First-principles data

[GGA-PBEsol] rhombohedral AlBAs₂ in R3m: volume = 18.2 Å³/atom
[r²SCAN] L12 Cu₃Al in Pm3̄m (remark: doubtful: it includes the strain energy of another functional's geometry): energy of mixing from Cu and Al in the Fm-3m structure = -190.5 meV/atom
[PET-OMAD-S (machine-learned potential)] AlNb₂C MAX phase in P6₃/mmc, +2.4% uniaxial strain along [0001]: energy relative to the unstrained cell = 5.817 meV/atom, uniaxial stress, positive in tension = 5.373 GPa
[PET-OMAD-S (machine-learned potential)] B2 GaRh in Pm3̄m: volume = 13.3 Å³/atom [observed: volume 13.55 Å³/atom (diffraction)]